compound  space group  method  result  experiment
ThPt2O6  P21/m  HSE  calculated E_g (direct) 2.94 eV  -
BrCl2I  Cm  r²SCAN+D4  calculated E_g (direct) 1.79 eV  -
CaYbHf2O6  P21/m  HSE  calculated E_g (direct) 2.27 eV  -
InCs3H6  C2/m  r²SCAN  calculated E_g (direct) 2.26 eV  -
WLaBaLiO6  P21  HSE  calculated E_g (direct) 4.91 eV; calculated electronic band gap E_g with SOC included 4.72 eV; crystal density 7.05 g/cc; formation energy ΔE_cp relative to the most competing phases -2 meV/atom  -
Mg2Li5B3N6  P3m1  HSE  calculated E_g (direct) 3.44 eV  -
Li2Lu2FeO5  P21/m  r²SCAN+U  calculated E_g (direct) 2.92 eV  -
Ba2BeH6  I-42m  HSE  calculated E_g (direct) 4.05 eV  -
AgInTe2  I-42d  HSE06+D3  calculated E_g (direct) 1.12 eV; crystal density 6.14 g/cc; formation energy ΔE_cp relative to the most competing phases -15 meV/atom  smallest direct gap = 1.12 eV (300 K, absorption), density = 6.12 g/cm³ (chalcopyrite, X-ray)
Cs3I2Cl3  P4/mmm  HSE  calculated E_g (direct) 3.23 eV  -
Fe3CoLi4O8  R-3m  r²SCAN+U  calculated E_g (direct) 1.81 eV  -
AgKO  Cmc21  HSE  calculated E_g (direct) 2.68 eV  -
sodium orthostannate  I-4  r²SCAN+rVV10  calculated E_g (direct) 2.45 eV  -
FeLi3K2S4  C222  r²SCAN  calculated E_g (direct) 1.77 eV  -
MoW2O2Br11  P-1  r²SCAN+rVV10  calculated E_g (direct) 0.68 eV  -
α-tin selenide  -  HSE  calculated E_g (direct) 1.52 eV  smallest direct gap = 1.07 eV (orthorhombic (GeS-type, Pnma), single crystal, 20 K, photoreflectance)
ZnIn2S4  I-42d  HSE  calculated E_g (direct) 2.45 eV  ZnIn2S4 (hexagonal, P63mc): optical gap = 2.44 eV (powder, hydrothermal flower-like particles about 1 um across, approximate value, UV-vis diffuse reflectance)
MnOHF  Pmn21  r²SCAN+U  calculated E_g (direct) 2.99 eV  -
AgLuSe2  R3m  HSE  calculated E_g (direct) 1.78 eV  -
As2SeS2  C2/c  HSE  calculated E_g (direct) 1.33 eV  -
ThBaN2  P63/mmc  r²SCANh  calculated E_g (direct) 1.49 eV; calculated electronic band gap E_g with SOC included 1.16 eV; crystal density 8.43 g/cc; formation energy ΔE_cp relative to the most competing phases -100 meV/atom  -
Rb3As7  Cm  HSE  calculated E_g (direct) 2.17 eV  -
Ag2BaSiSe4  I222  HSE  calculated E_g (direct) 1.44 eV  -
Os2Mg2Li4O9  C2/m  r²SCAN  calculated E_g (direct) 1.21 eV  -